DFT results

compound; space group; functional; remark; result; experiment
MoNi3; No. 47; PET-OMat-S (machine-learned potential); -; lowest q = 0 optical phonon frequency ν_opt (minus sign if imaginary) 108.4 cm^-1; -
TaTcIrAl; No. 215; optB88-vdW; doubtful: it includes the strain energy of another functional's geometry; E_form -0.71 eV atom⁻¹; -
Dy3Ag3Si2Ge; No. 189; MACE-MPA-0 (machine-learned potential); -; E_form -0.62 eV atom⁻¹; -
V8Re; No. 139; DFT-PBEsol; -; volume per atom 13.1 Å³/atom; -
V4Pd; No. 69; r2SCAN+SOC; doubtful: it includes the strain energy of another functional's geometry; E_form -0.10 eV atom⁻¹; -
TiB2; No. 166; rMS-RPBEl; -; volume per atom 9.4 Å³/atom; TiB2 (P6/mmm): volume 8.59 Å³/atom (diffraction)
BeCd3TeSe3; R3m; DFT-PBEsol; -; volume per atom 26.3 Å³/atom; -
MgCdZnSnS4; No. 82; DFT-PBEsol; -; E_form -0.71 eV atom⁻¹; -